DFT results

At the r²SCAN level, famatinite-type AsCu3Se4 (+0.8% uniaxial strain along [001]) shows a lattice constant a of 5.549 Å, a unit-cell parameter c of 11.14 Å, a mass density of 5.628 g/cm³, an average distance from each atom to its closest neighbor of 2.394 Å, a minimum first-shell coordination distance d_min of Cu of 2.382 Å and a maximum distance from Cu to its first-shell neighbors of 2.404 Å. Experiment gives unstrained AsCu3Se4 (I-42m) a = 5.57, c = 10.957 Å (298 K) and a density of 5.61 g/cm³.
According to r²SCAN, AlAs4BGa2 [#111] has a hole effective mass m_h* harmonically averaged over directions of 0.189 m_e, a G_VRH of 56.76 GPa, a Hill-averaged Young's modulus of 139.2 GPa, a c11 of 144.4 GPa and a c12 of 56.64 GPa.
According to MN15-L, BiKMg [#129] (at 2 GPa) has a calculated minimum vertical band gap of 0.813 eV. When BiKMg (P4/nmm) at ambient pressure is measured, the band gap is 0.02 eV (single crystal, 5.2 K, scanning tunnelling spectroscopy).
At the HSE level, C4NbTi2W [#160] shows a mean density of states in a window of roughly ±0.2 eV centred on E_F of 0.265 states/eV per atom.
According to r²SCAN, pyrite FeS2 [Pa-3] has a lattice constant a of 5.403 Å, a mass density of 5.052 g/cm³, an average distance from each atom to its closest neighbor of 2.188 Å, a minimum first-shell coordination distance d_min of S of 2.152 Å and a maximum distance from S to its first-shell neighbors of 2.258 Å. As measured, it has a = 5.417 Å (pyrite) and a density of 5.1 g/cm³ (pyrite, specific gravity).
According to GGA-PBEsol, Al2PdPt3Y2 [#156] has a c33 of 189.2 GPa, a c44 of 54.82 GPa, a ν_H of 0.333, an isotropic aggregate V_P of 4.398 km/s, a transverse acoustic velocity v_T in polycrystalline form of 2.199 km/s and an elastic Debye temperature θ_D of 279.0 K.
According to r²SCAN, manganese thiochromite [#2] (remark: doubtful) has a formation energy of -1.1 eV/atom.
At the HSE level, Ba2YTaO6 [C2/m] (on the lattice of Ba2LaTaO6) shows a calculated bandgap energy of 4.8 eV. When unstrained Ba2YTaO6 (Fm-3m) is measured, the band gap is 4.6 eV (powder, diffuse reflectance).